First-principles data

When TaNbCrFe (P4mm, no. 99) is calculated with DFT (PBEsol), the elastic constant C12 is 159.6 GPa, the elastic constant C13 is 142.2 GPa, the elastic constant C33 is 417.3 GPa, the elastic constant C44 is 52.66 GPa, the largest spin moment on one atom is 0.503 μB and the Poisson's ratio (Hill average) is 0.350.
We ran hybrid DFT (HSE06) on NiCdF6 (R-3, no. 148) and found that its calculated widest gap near the Fermi level is 3.785 eV and its calculated gap between filled and empty levels is 3.785 eV.
We ran HISS on V_As^× in a sheet of Sb3AsS6 (40 atoms per supercell) and found that its calculated widest gap near the Fermi level is 1.115 eV and its largest spin moment on one atom is 0.106 μB.
When Cu_Se^× (next to 2 Cu and 2 Pd) in PdCu2Se4 (Imma, no. 74) (vs. pure elements, 28 atoms/cell) is calculated with hybrid DFT (HSE06) (remark: doubtful: it includes the strain energy of another functional's geometry), the formation energy is 0.98 eV.
When the (010) surface of CdHg4ZnS6 (Cm, no. 8) (18.4 Å slab) is calculated with SCAN+rVV10 (remark: doubtful: it includes the strain energy of another functional's geometry), the surface energy is 0.34 J/m².
We ran hybrid DFT (HSE06) on Nb_Gd in M-gadolinium tantalate (1/4 substitution) and found that its calculated widest gap near the Fermi level is 3.007 eV, its calculated gap between filled and empty levels is 1.986 eV, its net spin moment of the cell is 23 μB and its largest spin moment on one atom is 6.940 μB.
We ran r²SCAN+SOC on a neutral Pt vacancy in MgPt6Pd (Fm-3m) (32-atom cell, from the pure elements) (remark: doubtful) and found that its formation energy is 1.46 eV.
We ran DFT (PBEsol) on Ge_O in cubic cerium dioxide (dopant: Ge, 12.5%) and found that its mean distance from the doped site to its 4 nearest neighbours is 2.594 Å and its change in volume per atom is 14.77 %.
When a neutral Ni vacancy in LiScNiSi (F-43m) (32-atom cell, from the pure elements) is calculated with vdW-DF2, the formation energy is 1.63 eV.
We ran HISS on Ru substituting for Pb in alpha-PbO (P4/nmm) (1 in 16) (remark: doubtful) and found that its calculated widest gap near the Fermi level is 1.488 eV. Experiment gives undoped PbO (tetragonal alpha-PbO, P4/nmm) a band gap of 1.9 eV (optical measurement).
When the (010) surface of cesium tin fluoride (CsSnF3) (Pnma, no. 62) (4.5 Å slab) is calculated with hybrid DFT (HSE06), the calculated band gap is 5.27 eV.
When Nb2Pd4InGa (Pmmm) is calculated with DFT (r2SCAN), the lattice constant a is 2.917 Å, the lattice constant b is 5.853 Å, the lattice constant c is 7.510 Å, the density is 10.31 g/cm³, the mean distance to the nearest neighbour is 2.752 Å and the mean distance from In to its 12 nearest neighbours is 2.818 Å.
When In_Al in AlBP2 (Pmn21, no. 31) (1/8 substitution) is calculated with DFT (LDA), the calculated widest gap near the Fermi level is 0.400 eV and the calculated gap between filled and empty levels is 0.400 eV.
When Re substituting for Si in Bi4Si3O12 (I-43d) (1 in 6) is calculated with MACE-MPA-0 (machine-learned potential), the substitution energy is 5.51 eV.
We ran DFT (PBEsol) on the (101) surface of AgSn4 (P4/nbm, no. 125) (8.8 Å slab) and found that its work function is 4.13 eV.
When Mn_Zn in CdZnTe2 (P-4m2, no. 115) (1/8 substitution) is calculated with r²SCAN+rVV10, the substitution energy is -0.08 eV.
When Sn substituting for Ta in TaMoN (P4/nmm) (1 in 8) is calculated with hybrid DFT (HSE06), the substitution energy is 4.91 eV.
When a two-dimensional structure of titanium monotelluride (TiTe) (P4/nmm, no. 129) (3-layer-thick film) is calculated with DFT (LDA), the work function is 4.02 eV.
When YbNi4B (P6/mmm) is calculated with DFT (PBEsol) (remark: doubtful: the cells may be in different spin or electronic states, so their differences needn't come from the stated change), the density of states within about 0.4 eV of the Fermi level is 3.156 states/eV per atom.
When the (100) surface of LaCoN3 (P-1, no. 2) (12.1 Å slab) is calculated with DFT (PBEsol), the surface energy is 0.63 J/m².
We ran r²SCAN+rVV10 on a sheet of SnGeBi4Te8 (P2/m) (2 layers) and found that its hole mass (harmonic mean over directions) is 0.985 m_e.
When Vac_O^× (next to 1 Mo) in TiV2MoO10 (P4, no. 75) (28 atoms per supercell) is calculated with hybrid DFT (HSE06), the calculated gap between filled and empty levels is 1.307 eV and the net spin moment of the cell is 2 μB.
We ran DFT (PBEsol) on Sr2Pd6Ga (C2/m, no. 12) and found that its calculated band gap is 0.00 eV.
When PdNi2B (Cmcm, no. 63) is calculated with DFT (r2SCAN), the volume is 10.3 Å³ per atom.